Simulation summary

CdI2-type Br2Co, free-standing 2D crystal, 4 layers by HSE06 hybrid DFT => theoretical bandgap 3.44 eV [experiment: Br2Co (P-3m1): band gap = 3.0 eV (film, 1 layer, scanning tunnelling spectroscopy)]